Simulation summary

KBe3NiF9 in P-6c2; r2SCAN+U; volume 12.7 Å³/atom
NiRh3Pt4 in I4/mmm; DFT (r2SCAN); volume 14.3 Å³/atom
SnNa4Ge2S6 in #5; DFT (r2SCAN); volume 23.2 Å³/atom
C10H8O5 in #2; r2SCAN+rVV10; volume 9.7 Å³/atom [experiment: volume = 10.29 Å³/atom (150 K, diffraction)]
PuYO5 in #15; r2SCAN+U; volume 15.2 Å³/atom
ZnAg3Y2 in #69; DFT (r2SCAN); volume 21.4 Å³/atom
Li4CoFe3P4O16 in #6; r2SCAN+U; volume 10.3 Å³/atom
SnRa2Te2S2 in #11; r2SCAN+rVV10; volume 35.3 Å³/atom
Zn4Pd4Ti3 in #71; DFT (r2SCAN); volume 14.8 Å³/atom
Y3CAs in #63; DFT (r2SCAN); volume 21.9 Å³/atom
Pd2IrMgB in #123; DFT (r2SCAN); volume 14.1 Å³/atom
GaCu8 in #139; DFT (r2SCAN); volume 11.8 Å³/atom